{"formula": "Sr₄Fe₄O₁₁", "sg": "Cmmm", "xc": "r2SCAN+U", "volume per atom [Å^3/atom]": 12, "experiment": "volume 12.17 Å³/atom (diffraction)"}
{"formula": "PbSn₃Te₄", "sg": "Pm3̄m", "xc": "r2SCAN+rVV10", "volume per atom [Å^3/atom]": 32}